{"formula": "tetragonal ScPt2Ga", "sg": "No. 139", "xc": "r²SCAN", "mean Bader basin volume (Sc) [Å³]": 9.4, "mean Bader basin volume (Pt) [Å³]": 20.4, "mean Bader basin volume (Ga) [Å³]": 13.0}
{"formula": "monoclinic Cs3In2P3", "sg": "No. 11", "xc": "r2SCAN+rVV10", "formation energy [eV per atom]": -0.6}
{"formula": "tetragonal Sr5Ag2Sn", "sg": "No. 140", "xc": "r²SCAN", "mean Bader charge (Sr) [e]": 1.21, "mean Bader charge (Ag) [e]": -1.70, "mean Bader charge (Sn) [e]": -2.65}
{"formula": "trigonal PbCdNiF6", "sg": "No. 163", "xc": "r2SCAN+U shifted to the HSE06 gap", "onset of direct absorption at 1 per μm [eV]": 5.68, "computed onset above band gap [eV]": 0.39, "onset of direct absorption at 10 per μm [eV]": 5.78, "direct absorption at 589 nm [per μm]": 0.00, "efficiency of an ideal solar cell 0.5 μm thick by direct absorption [%]": 0.0}
{"formula": "La2CrRh3As4", "sg": "P-4m2", "xc": "r²SCAN", "field gradient Vzz (La) [×10²¹ V/m²]": -0.95, "field gradient's asymmetry (La)": 0.09, "quadrupole coupling size (La) [MHz]": 4.74, "highest NQR line (La) [MHz]": 1.02, "field gradient Vzz (Cr) [×10²¹ V/m²]": -1.74, "field gradient's asymmetry (Cr)": 0.00}
{"formula": "rhombohedral Na3MgF6", "sg": "No. 148", "xc": "r²SCAN", "formation energy [eV per atom]": -2.9}
{"formula": "monoclinic NaB(OH)4", "sg": "No. 14", "xc": "r2SCAN+SOC", "r2SCAN gap with the coupling [eV]": 5.89}
{"formula": "ErBi2O4I", "sg": "P4/mmm", "xc": "r²SCAN", "bulk over shear modulus": 1.74, "longitudinal sound speed [km/s]": 3.87, "transverse sound speed [km/s]": 2.21, "mean sound speed [km/s]": 2.45, "Debye temperature [K]": 277, "minimum lattice thermal conductivity [W/(m K)]": 0.66}
{"formula": "alpha-Hf(HPO4)2·H2O", "xc": "r2SCAN+rVV10", "electrons per atom (filled shells, O 2p)": 5.0, "band centre from the valence band top (filled shells, O 2p) [eV]": -2.74}
{"formula": "monoclinic VFe5Rh6", "sg": "No. 10", "xc": "r²SCAN", "field gradient Vzz (V) [×10²¹ V/m²]": -2.47, "field gradient's asymmetry (V)": 0.16, "quadrupole coupling size (V) [MHz]": 3.11, "highest NQR line (V) [MHz]": 0.664}
{"formula": "NaHgInCl6", "sg": "P-31c", "xc": "r2SCAN+rVV10", "computed band gap [eV]": 3.2}
{"formula": "orthorhombic La3Ni2Si3", "sg": "No. 63", "xc": "r²SCAN", "remark": "metallic, and in good metals electrons carry most of the heat", "bulk over shear modulus": 2.09, "longitudinal sound speed [km/s]": 4.75, "transverse sound speed [km/s]": 2.57, "mean sound speed [km/s]": 2.86, "Debye temperature [K]": 305, "minimum lattice thermal conductivity [W/(m K)]": 0.70}
{"formula": "triclinic C12H26Cl4N2O2Pt", "sg": "No. 2", "xc": "r2SCAN+rVV10", "elastic constant (C45) [GPa]": 0.4, "elastic constant (C46) [GPa]": 1.3, "elastic constant (C56) [GPa]": 0.6}
{"formula": "C6H6CdN4O4", "sg": "P-1", "xc": "r2SCAN+rVV10", "bulk over shear modulus": 3.09, "longitudinal sound speed [km/s]": 3.45, "transverse sound speed [km/s]": 1.64, "mean sound speed [km/s]": 1.84, "Debye temperature [K]": 251, "minimum lattice thermal conductivity [W/(m K)]": 0.78}
{"formula": "trigonal BiSnTaO6", "sg": "No. 163", "xc": "r²SCAN", "hole mass (in the ab plane) [m_e]": 0.67, "hole mass (along c) [m_e]": 0.52}
{"formula": "hexagonal SrSb2O6", "sg": "No. 193", "xc": "HSE", "computed band gap [eV]": 4.7, "experimental value": "SrSb2O6 (P-31m): band gap 5.0 eV (powder, optical)"}
{"formula": "tetragonal Mg2Ni2PtZn5", "sg": "No. 127", "xc": "r²SCAN", "states at the Fermi level [per eV per atom]": 0.29}
{"formula": "orthorhombic CaPdIn4", "sg": "No. 51", "xc": "r²SCAN", "states at the Fermi level per eV per atom of its element (Ca 3d)": 0.24, "states at the Fermi level per eV per atom of its element (Pd 4d)": 0.22, "states at the Fermi level per eV per atom of its element (In 5s)": 0.14, "states at the Fermi level per eV per atom of its element (In 5p)": 0.23}
{"formula": "monoclinic C6H12Br2N4NiO2", "sg": "No. 14", "xc": "r2SCAN+rVV10", "bulk modulus [GPa]": 16}
{"formula": "trigonal RbIrSbO6", "sg": "No. 149", "xc": "r²SCAN", "sizes of spin moments (with spin-orbit coupling, Ir) [μB]": 0.99, "sizes of spin moments (with spin-orbit coupling, O) [μB]": 0.17}
{"formula": "KNpF8", "sg": "P4/nmm", "xc": "r2SCAN shifted to the HSE06 gap", "refractive index at long wavelengths": 1.87, "electronic permittivity": 3.49, "refractive index at 589 nm": 1.98, "birefringence at long wavelengths": 0.020, "birefringence at 589 nm": 0.010, "Abbe number": 9.4}
{"formula": "MoPd5", "sg": "P-62m", "xc": "r²SCAN", "shear modulus [GPa]": 55.3, "Young's modulus [GPa]": 153, "Poisson ratio": 0.38, "density [g/cm³]": 11.7, "hydrostatic bulk modulus [GPa]": 214, "universal anisotropy index": 1.2}
{"formula": "monoclinic Cs2Er2NpSe6", "sg": "No. 12", "xc": "r2SCAN+rVV10", "electron density of states mass [m_e]": 6.3, "effective density of conduction states at 300 K [per cm³]": 4e+20, "distance to the next conduction band of its spin [eV]": 0.00, "hole mass [m_e]": 5.4, "hole density of states mass [m_e]": 6.6, "effective density of valence states at 300 K [per cm³]": 4.3e+20}
{"formula": "monoclinic Sc4Sb3", "sg": "No. 12", "xc": "r²SCAN", "plasma frequency [eV]": 1.90, "rms Fermi velocity [×10⁵ m/s]": 2.39, "resistivity times mean free path [×10⁻¹⁶ Ω m²]": 36.0, "lowest plasma frequency [eV]": 1.50, "highest plasma frequency [eV]": 2.31, "resistivity times mean free path along best axis [×10⁻¹⁶ Ω m²]": 26.3}
{"formula": "orthorhombic Ti6Pd5Au", "sg": "No. 65", "xc": "r²SCAN", "states at the Fermi level [per eV per atom]": 0.79}
{"formula": "orthorhombic Pd6Zn5Sb", "sg": "No. 65", "xc": "r²SCAN", "absorption of a small sphere in water (400 to 700 nm) [μm²/μm³]": 25, "absorption of a small sphere in water (700 to 1350 nm) [μm²/μm³]": 4.7}
{"formula": "monoclinic AuSb", "sg": "No. 8", "xc": "r²SCAN", "electrons per atom (filled shells, Au 5d)": 9.6, "band centre from the Fermi level (filled shells, Au 5d) [eV]": -4.70, "electrons per atom (filled shells, Sb 5s)": 1.8, "band centre from the Fermi level (filled shells, Sb 5s) [eV]": -9.29, "electrons per atom (filled shells, Sb 5p)": 3.3, "band centre from the Fermi level (filled shells, Sb 5p) [eV]": -3.46}
{"formula": "monoclinic C10H12CoN6O6", "sg": "No. 15", "xc": "r2SCAN+rVV10", "volume [Å³ per atom]": 9}
{"formula": "Mg8Au2Sn", "sg": "Cm", "xc": "r²SCAN", "interband ε2 (3 eV)": 10, "interband ε2 (5 eV)": 2.4}
{"formula": "Sn4SbTeSe2", "sg": "P2/m", "xc": "r2SCAN+rVV10", "states at Fermi level with spin-orbit coupling [per eV per atom]": 0.38}
{"formula": "Ti3Zn", "sg": "Pmmn", "xc": "r²SCAN", "permittivity at 633 nm (ε1)": -0.78, "permittivity at 633 nm (ε2)": 25}
{"formula": "triclinic Cs2MoBrCl6", "sg": "No. 2", "xc": "r2SCAN+U+rVV10", "energy above hull [meV/atom]": 117, "density [g/cm³]": 3.44}